[r2SCAN] Ti4RhAl7 (Pmmm): average DOS within approximately ±0.4 eV of the Fermi level = 0.594 states/eV per atom
[TPSS] RhIr (Pmm2): average DOS within approximately ±0.4 eV of the Fermi level = 1.119 states/eV per atom
[LDA] MnTe (Cmcm), +2.4% uniaxial strain along [010]: average DOS within approximately ±0.4 eV of the Fermi level = 0.865 states/eV per atom, largest single-site spin moment (m_max) = 3.308 μB; vs expt.: unstrained MnTe (NiAs type, P63/mmc): ordered moment 5 μB (for Mn)
[PBEsol] Al₈Cu₃Pt (C222), -3% biaxial strain in the (100) plane, other dimensions held: average DOS within approximately ±0.4 eV of the Fermi level = 0.380 states/eV per atom, direction-averaged in-plane stress σip (positive for tension) = -9.764 GPa
[LDA] NbTaN₂ (Amm2), Amm2 order with 58% unlike pairs: average DOS within approximately ±0.4 eV of the Fermi level = 0.099 states/eV per atom
[LAK] Sn₂Cd₂S₂TeSe (Pmm2): average DOS within approximately ±0.4 eV of the Fermi level = 0.149 states/eV per atom
[WC] Hf8Al4CN3 (P-3m1): average DOS within approximately ±0.4 eV of the Fermi level = 0.340 states/eV per atom
[PW91] LaPt2B (P6222): average DOS within approximately ±0.4 eV of the Fermi level = 0.330 states/eV per atom
[LDA] PbC11 (P-6m2): average DOS within approximately ±0.4 eV of the Fermi level = 0.101 states/eV per atom
[PBEsol] La7Ni3 (P63mc): average DOS within approximately ±0.4 eV of the Fermi level = 1.090 states/eV per atom
[LDA] VTiO₄ (Pc): average DOS within approximately ±0.4 eV of the Fermi level = 0.395 states/eV per atom, spin polarization around the Fermi energy = 70.18 %, largest single-site spin moment (m_max) = 0.712 μB
[TPSS] HfVSiGe (Cm) (remark: doubtful): average DOS within approximately ±0.4 eV of the Fermi level = 0.707 states/eV per atom
[rev-vdW-DF2] NbW3S2Se6 (P3m1), +1.2% biaxial strain in the (0001) plane: average DOS within approximately ±0.4 eV of the Fermi level = 0.236 states/eV per atom, strain energy = 3.702 meV/atom, direction-averaged in-plane stress σip (positive for tension) = 2.576 GPa
[PBE] NiCoSi₄ (R-3m), -2.4% biaxial strain in the (0001) plane: average DOS within approximately ±0.4 eV of the Fermi level = 0.210 states/eV per atom, strain energy = 15.85 meV/atom, direction-averaged in-plane stress σip (positive for tension) = -8.157 GPa
[r2SCAN] TiCo2PdSi8 (P4/mmm): average DOS within approximately ±0.4 eV of the Fermi level = 0.283 states/eV per atom
[PBEsol] TiPd (Pmma), at 9 GPa: average DOS within approximately ±0.4 eV of the Fermi level = 1.132 states/eV per atom
[optB88-vdW] ZnFeNiO4 (Imma), +1% biaxial strain in the (100) plane: average DOS within approximately ±0.4 eV of the Fermi level = 0.470 states/eV per atom, largest single-site spin moment (m_max) = 1.360 μB
[r2SCAN] Cr₂NiO₄ (Fd-3m): average DOS within approximately ±0.4 eV of the Fermi level = 0.477 states/eV per atom, spin polarization around the Fermi energy = 100 %, largest single-site spin moment (m_max) = 2.853 μB; vs expt.: Cr2NiO4 (Fddd): ordered moment 1.83 μB (for Ni, 2 K, neutron powder diffraction)
[rev-vdW-DF2] NbTaHf₆C₈ (C2/m): average DOS within approximately ±0.4 eV of the Fermi level = 0.219 states/eV per atom
[PBE] Mn₄Pb₄PAs₃ (Pmm2): average DOS within approximately ±0.4 eV of the Fermi level = 0.671 states/eV per atom, largest single-site spin moment (m_max) = 2.589 μB
[PBEsol] Fe2In (Cmmm), on the lattice of Fe2Al: average DOS within approximately ±0.4 eV of the Fermi level = 0.950 states/eV per atom, largest single-site spin moment (m_max) = 1.805 μB
[PBE] TaSiC2 (P3m1): average DOS within approximately ±0.4 eV of the Fermi level = 0.301 states/eV per atom
[LDA] Mn₂HfSr₃O₉ (P4mm), -2.25% biaxial strain in the (001) plane: average DOS within approximately ±0.4 eV of the Fermi level = 0.311 states/eV per atom, largest single-site spin moment (m_max) = 2.594 μB
[AM05] NiCo₂Ru₂Si₁₀ (Cm): average DOS within approximately ±0.4 eV of the Fermi level = 0.345 states/eV per atom
[PW91] GeBiTe₂ (R-3m): average DOS within approximately ±0.4 eV of the Fermi level = 0.452 states/eV per atom
[PBE] TaNb5Mo6Al4 (C2), +1.2% biaxial strain in the (001) plane (remark: doubtful): average DOS within approximately ±0.4 eV of the Fermi level = 0.868 states/eV per atom
[r2SCAN] Ru2NiAl3 (Pmmm): average DOS within approximately ±0.4 eV of the Fermi level = 0.327 states/eV per atom
[r2SCAN+rVV10] PdPtCo₂ (P4mm): average DOS within approximately ±0.4 eV of the Fermi level = 0.875 states/eV per atom, spin polarization around the Fermi energy = -67.95 %, largest single-site spin moment (m_max) = 2.221 μB
[PBEsol] Re₂ZrHfSi₂ (Amm2), -2.25% uniaxial strain along [100], other dimensions held: average DOS within approximately ±0.4 eV of the Fermi level = 0.249 states/eV per atom
[r2SCAN] GeGa₄Te₇ (P-3m1): average DOS within approximately ±0.4 eV of the Fermi level = 0.401 states/eV per atom
[PBE] Al₂ZnNi₂Fe (Pm), +2% uniaxial strain along [001]: average DOS within approximately ±0.4 eV of the Fermi level = 0.637 states/eV per atom, spin polarization around the Fermi energy = -11.24 %, largest single-site spin moment (m_max) = 0.913 μB, strain energy = 2.629 meV/atom, σ (uniaxial, tension positive) = 3.357 GPa
[PBEsol] MoZrN₂ (P3m1): average DOS within approximately ±0.4 eV of the Fermi level = 0.397 states/eV per atom